{"compound": "rutile GeO2", "space_group": "P42/mnm", "method": "HSE06", "calculated band gap [eV]": 3.74, "measured": "band gap = 4.68 eV (rutile, 10 K, optical absorption)"}
{"compound": "NaLiCa2Lu2Si2O8F4", "space_group": "I41/acd", "method": "r2SCAN", "calculated band gap [eV]": 5.21}